Calculated properties

With MACE-MPA-0 (machine-learned potential), we obtain for KSb₂ (space group Fd-3m, cubic) (constrained to the KBi₂ lattice) a bulk elastic modulus of 17 GPa.
Calculations on Al3PBiSb (space group P3m1) with GGA-PBE yield a bulk elastic modulus of 52 GPa.
Calculations on omega-Ti with GGA-PBEsol yield a bulk elastic modulus of 120 GPa. Experiment gives Ti (P6/mmm) a bulk modulus of 107 GPa (equation of state from high pressure-temperature diffraction).
With r²SCAN, we obtain for D022 TaAl₃ a bulk elastic modulus of 144 GPa.